{"formula": "CdIn2Se4", "sg": "No. 87", "xc": "PBEsol+D3(BJ)", "volume [Å³/atom]": 26}
{"formula": "In2GaAl2Sb5", "sg": "I-4m2", "xc": "GGA-PBEsol", "volume [Å³/atom]": 31}
{"formula": "ordered AlSb0.5As0.5", "sg": "No. 115", "case": "m/n superlattice, m = 2, n = 2", "xc": "PET-OMat-S (machine-learned potential)", "volume [Å³/atom]": 27}
{"formula": "Ga4Al3NP6", "sg": "R3m", "xc": "HSE06", "volume [Å³/atom]": 19}
{"formula": "BaIrCoB2", "sg": "No. 119", "xc": "HSE06", "volume [Å³/atom]": 16}
{"formula": "MgRuCuSn", "sg": "No. 216", "xc": "rev-vdW-DF2", "volume [Å³/atom]": 16}
{"formula": "YAgO2", "sg": "No. 194", "case": "at 4 GPa", "xc": "CHGNet 0.3.0 (machine-learned potential)", "volume [Å³/atom]": 16}
{"formula": "CuAuSn", "sg": "No. 139", "case": "+1% equibiaxial strain in (001)", "xc": "r2SCAN+SOC", "volume [Å³/atom]": 18}
{"formula": "BaMgTe2", "sg": "No. 166", "xc": "rMS-RPBEl", "volume [Å³/atom]": 35}
{"formula": "ordered Cs0.5Rb0.5CaAs", "sg": "No. 99", "xc": "PET-MAD-S 1.6 (machine-learned potential)", "volume [Å³/atom]": 36}
{"formula": "YScAu2Ge2", "sg": "P3m1", "xc": "HSE12s+SOC", "volume [Å³/atom]": 20}
{"formula": "KCuC2", "sg": "No. 123", "measured": "KCuC2 (P42/mmc): volume 22.92 Å³/atom (diffraction)", "xc": "GGA-PBEsol", "volume [Å³/atom]": 22}